Computed values

LiMg4Cd2AlTe8 (I-4m2) by HSE06 → calculated Eg 1.99 eV
Si2OTeF4 (Cmcm) by G0W0 with spin-orbit coupling → calculated Eg 6.34 eV
Ba7Ca8ZnO16 (Pmn21) by r²SCAN0 → calculated Eg 4.53 eV
ordered W0.5Mo0.5Se2 (Pm) by HSE06 → calculated Eg 1.47 eV [expt.: W0.5Mo0.5Se2 (monolayer, P63/mmc): optical gap = 1.57 eV (monolayer, 300 K, photoluminescence)]
CdBeSiS4 (I-4) by GW (G0W0 from r²SCAN) → calculated Eg 4.41 eV
SnMo2O8 (P-3m1) by HSE06 → calculated Eg 5.31 eV
Zr2N2Te (Immm) by HSE06 → calculated Eg 1.08 eV
Be2PoTe (P-4m2) by DD-r²SCANH with spin-orbit coupling → calculated Eg 1.75 eV
Tl4CaTe3 (I4/mcm) by HSE06 → calculated Eg 0.47 eV
Ba2SnB6O6S6 (R-3) by r2SCAN → calculated Eg 2.83 eV
Cs4Ni2Te5S (Pm) by r²SCAN+rVV10 → calculated Eg 0.40 eV
Ru2WAl (Fm-3m), no spin by r2SCAN → calculated Eg 0.00 eV
Pb13TcS14 (R-3) by r²SCAN+rVV10 → calculated Eg 0.00 eV
KRaZrSbO6 (P4/nmm) by HSE06 → calculated Eg 4.81 eV
Y2ZnSe4 (R-3m) by HSE06 → calculated Eg 2.03 eV
Nd2YSbO7 (C2221) by PBEsol (remark: 4f levels left out) → calculated Eg 2.80 eV
Cs3BiO3 (P213) by HSE06 → calculated Eg 4.28 eV
Si4BC4P (R3m) by GW (G0W0 from r²SCAN) → calculated Eg 1.16 eV
InGa2Al3As6 (P31m) by r2SCAN → calculated Eg 1.27 eV
BiCu16Zn7AlGe7S32 (Cm) by B3LYP → calculated Eg 1.58 eV
Hf3AsN3 (C2/m) by G0W0 with spin-orbit coupling → calculated Eg 0.96 eV
(CPSF6)(C2PF6)(C2SF6)14 (Pm) by HSE06 → calculated Eg 1.53 eV
In2P2Se3S5 (P21) by an optimally tuned hybrid with spin-orbit coupling → calculated Eg 3.37 eV
vanadium pentafluoride (R3c) by HSE06 → calculated Eg 4.85 eV
Cs2PdSb2 (Cmcm) by HSE06 → calculated Eg 1.25 eV
iron telluride (Cmc21) by HSE06 → calculated Eg 2.12 eV
Rb2HfTe3 (C2/c) by HSE06 → calculated Eg 1.78 eV
Mg11InSe8S4 (P1) by HSEsol → calculated Eg 1.25 eV
SiC (Cmc21) by GW (G0W0 from r²SCAN) → calculated Eg 3.55 eV [expt.: SiC (6H, P63mc): band gap = 3.03 eV (300 K)]
lithium yttrium iodide (C2) by r2SCAN → calculated Eg 3.42 eV
CaWN2 (P63/mmc) by HSE06 → calculated Eg 0.67 eV
Na4MgWN4 (I222) by HSE06 → calculated Eg 2.93 eV